Simulation summary

| Crystal | Symmetry | Case | Method | Remark | Atomic volume [Å³/atom] | experimental value |
|---|---|---|---|---|---|---|
| BaBiAs | P21/m | - | SevenNet-0 (machine-learned potential) | doubtful | 34.4 | - |
| Ca4Pt | Pm-3m, No. 221 | - | DFT (r2SCAN) | - | 36.3 | - |
| Hf4SnS6Se4 | P3m1, No. 156 | - | rVV10 | - | 24.2 | - |
| Si4C3Ge | Pmm2, No. 25 | P = 12 GPa | DFT (r2SCAN) | - | 11.6 | - |
| Hf4AuGa | I422, No. 97 | - | AM05 | - | 19.5 | - |
| Ta4Au | Fmmm, No. 69 | -3% equibiaxial strain in (010) | DFT (r2SCAN) | - | 17.3 | - |
| D023 Pd3In | - | -1% uniaxial deformation along [001] | DFT (PBEsol) | - | 15.6 | - |
| Ca2In3GaTe8 | Pm, No. 6 | - | DFT (r2SCAN) | - | 34.2 | - |
| AuIn | I41/amd, No. 141 | - | DFT (r2SCAN) | - | 20.3 | - |
| MgYCu4 | F-43m, No. 216 | - | DFT-LDA | - | 14.5 | - |
| Mg2SiO4 | P-3m1, No. 164 | - | vdW-DF2 | - | 11.0 | Mg2SiO4 (Pnma): volume = 10.34 Å³/atom (296 K, diffraction) |
| CuF3 | P6322, No. 182 | - | DFT (PBEsol) | - | 10.7 | - |
| BaAlNiGe2 | F222 | - | BEEF-vdW | - | 21.2 | - |
| scheelite ZrGeO4 | - | +4.5% equibiaxial strain in (001) | DFT (PBEsol) | - | 11.0 | unstrained ZrGeO4 (I41/a): volume = 10.41 Å³/atom (diffraction) |
| Pb2Cd2S3Te | R3m | - | vdW-DF3-opt2 | - | 31.5 | - |
| Mg3ZnO4 | R-3m, No. 166 | -1.6% uniaxial deformation along [1-100] | DFT (PBEsol) | - | 9.4 | - |